r2SCAN gives MgY2ScO (#123) a volume per atom of 21 Å³/atom.
BEEF-vdW gives O (oxygen) (#12) a volume per atom of 13 Å³/atom.
As measured, Ba3Lu4O9 (R3) has a volume of 16.24 Å³/atom (diffraction). PET-OMAD-S+D3(BJ) (machine-learned potential) gives Ba3Lu4O9 (R32) a volume per atom of 15 Å³/atom.
PET-OMat-S (machine-learned potential) gives InAl2Sb3 (Imm2) a volume per atom of 32 Å³/atom.